formula & symmetry & case & theory & remark & result & experiment \\
\hline
diniobium carbide & Pnnm & - & r2SCAN & - & near-Fermi-level density of states (DOS, window half-width ≈ 0.2 eV) 0.397 states/eV per atom; unscreened plasma energy averaged over polarisation directions 3.809 eV; ⟨ρλ⟩ (orientational average) 15.97 10⁻¹⁶ Ω m² & - \\
LaYGaSi & Amm2 & - & r2SCAN & - & near-Fermi-level density of states (DOS, window half-width ≈ 0.2 eV) 0.747 states/eV per atom; average v$_{F}$ 2.804 10⁵ m/s; unscreened plasma energy averaged over polarisation directions 3.044 eV; ⟨ρλ⟩ (orientational average) 19.08 10⁻¹⁶ Ω m² & - \\
wurtzite ZnSe & P63mc & - & EV93 & - & calculated minimum direct band gap 2.016 eV & band gap 2.8 eV (wurtzite, 0 K, direct) \\
full-Heusler Co$_{2}$MnSb & - & pressure: 1.5 GPa & r2SCAN & - & unit-cell edge length a 5.957 Å; ρ 9.255 g/cc; nearest-neighbor distance averaged over all atoms 2.580 Å; shortest Co–neighbor distance in the first coordination shell 2.580 Å; maximum distance from Co to its first-shell neighbors 2.580 Å; volumetric strain -0.817 % & - \\
GaAl2B2N5 & Imm2 & at 2 GPa & r2SCAN & without LO-TO splitting & ω$_{max}$(Γ) 1006 cm^-1 & - \\
Ca2CdZn2Te5 & I-4m2 & - & PBEsol & - & V/N 35 Å³ per atom & - \\
In$_{4}$PbS$_{3}$ & I4/mmm & - & r2SCAN+SOC & - & E$_{form}$ -0.4 eV atom⁻¹ & - \\
ordered Sn0.5Ge0.5TiO3 & Pm & - & LDA & - & calculated energy band gap 2.1 eV & - \\
RbC & Immm & - & r2SCAN & - & lowest zone-center optical phonon frequency (negative if imaginary) 69.30 cm^-1 & - \\
TiPt & Cmcm & - & OFR2 & - & near-Fermi-level density of states (DOS, window half-width ≈ 0.2 eV) 0.819 states/eV per atom; average v$_{F}$ 2.619 10⁵ m/s & - \\
Na$_{3}$HF$_{2}$ & Immm & - & r2SCAN & - & CBM effective mass 0.71 mₑ & - \\
Hf$_{2}$TaIn & P4/mmm & - & PBEsol & - & near-Fermi-level density of states (DOS, window half-width ≈ 0.2 eV) 0.889 states/eV per atom; average v$_{F}$ 3.733 10⁵ m/s; modulus of rigidity (Hill average) 49.09 GPa; VRH Young's modulus 130.0 GPa; elastic stiffness constant C$_{11}$ 160.5 GPa; elastic stiffness constant C$_{12}$ 127.0 GPa & - \\
NaAg$_{3}$SiSe$_{4}$ & P$\bar{4}$3m & - & SCAN & doubtful & CBM effective mass 0.47 mₑ & - \\
Ag$_{2}$CdHfSe$_{2}$Te$_{2}$ & Fmm2 & - & HSE06 & - & V/N 31 Å³ per atom & - \\
B3 aluminum arsenide & - & - & PET-MAD-S 1.6 (machine-learned potential) & - & average lattice thermal conductivity at 300 K 93.73 W m-1 K-1; isotopically pure lattice thermal conductivity κ$_{pure}$ at 300 K, averaged over x, y and z 93.73 W m-1 K-1 & thermal conductivity 98 W/(m K) (300 K) \\
Mg$_{2}$Y & P6/mmm & - & HSE06 & - & lowest zone-center optical phonon frequency (negative if imaginary) 120.8 cm^-1 & - \\
palladium diselenide & Pbca & under uniaxial strain of -1% in the [100] direction & PBEsol & - & unit-cell edge length a 6.192 Å; unit-cell edge length b 6.088 Å; c-axis length 6.167 Å; ρ 7.553 g/cc; nearest-neighbor distance averaged over all atoms 2.482 Å; shortest Pd–neighbor distance in the first coordination shell 2.551 Å & PdSe2 (Pbca): a = 5.72, b = 5.8, c = 7.67 Å (diffraction, on the paper's own axes); unstrained PdSe2 (distorted pyrite-type orthorhombic, Pbca): density 6.77 g/cm³ \\
Ti$_{3}$Pt$_{2}$Si & P4/mmm & - & TM & - & E$_{form}$ -0.8 eV atom⁻¹ & - \\
high-temperature Ru$_{2}$Ge$_{3}$ & - & -1.5% (001) biaxial strain & rev-vdW-DF2 & - & calculated energy band gap 0.5 eV & unstrained Ru2Ge3 (tetragonal (high-temperature), P-4c2): band gap 0.34 eV (high-temperature phase, from resistivity, resistivity vs temperature) \\
Mo2RhNi & Pmmm & - & r2SCAN & - & ρ 10.67 g/cc; nearest-neighbor distance averaged over all atoms 2.617 Å; unit-cell edge length a 2.685 Å; unit-cell edge length b 3.865 Å; c-axis length 5.300 Å; Rh-site bond length averaged over the 12 nearest neighbours 2.700 Å & - \\
Zr$_{2}$PdAl$_{3}$ & R$\bar{3}$m & - & r2SCAN+SOC & - & near-Fermi-level density of states (DOS, window half-width ≈ 0.2 eV) 0.876 states/eV per atom & - \\
Pd$_{8}$TeS & P$\bar{4}$ & -2.4% (001) biaxial strain & r2SCAN & without LO-TO splitting & ω$_{max}$(Γ) 275 cm^-1 & - \\
NaSbTe$_{2}$ & R$\bar{3}$m & - & HSE06 & - & calculated energy band gap 1.1 eV & NaSbTe2 (alloy, Fm-3m): band gap 0.47 eV \\
chromium ditelluride & P6$_{3}$/mmc & - & r2SCAN+rVV10 & not the ground state; doubtful & lowest zone-center optical phonon frequency (negative if imaginary) 14.16 cm^-1 & - \\
tin sesquiselenide & R$\bar{3}$m & - & rVV10 & - & bulk modulus B$_{0}$ 42 GPa & - \\
Mg2La2Pd & I4/mmm & +3% biaxial strain in the (001) plane & r2SCAN+SOC & doubtful & near-Fermi-level density of states (DOS, window half-width ≈ 0.2 eV) 0.764 states/eV per atom & - \\
Cu$_{2}$HgGeTeS$_{2}$Se & Cm & - & r2SCAN & - & E$_{form}$ -0.3 eV atom⁻¹ & - \\
HfV2WO10 & P4 & - & r2SCAN & doubtful & CBM effective mass 1.08 mₑ & - \\
Ga$_{3}$AlP$_{2}$Sb$_{2}$ & Amm2 & using the Ga$_{3}$AlP$_{2}$As$_{2}$ cell parameters & r2SCAN0 & - & calculated minimum direct band gap 1.841 eV & - \\
Ba$_{2}$AlSi$_{3}$ & Imm2 & - & MS2 & doubtful: it includes the strain energy of another functional's geometry & E$_{form}$ -0.3 eV atom⁻¹ & - \\
AgZn2AlTe4 & I-42m & - & HISS & - & elastic-constant Debye temperature T$_{D}$ 219.9 K & - \\
MgYZn$_{4}$ & P6/mmm & - & PBEsol & - & elastic stiffness constant C$_{33}$ 76.53 GPa; elastic stiffness constant C$_{44}$ 38.56 GPa; unscreened plasma energy averaged over polarisation directions 5.698 eV; unscreened plasma energy in the basal plane 5.312 eV; Drude ħω_p (c-axis component) 6.399 eV; ⟨ρλ⟩ (orientational average) 11.34 10⁻¹⁶ Ω m² & - \\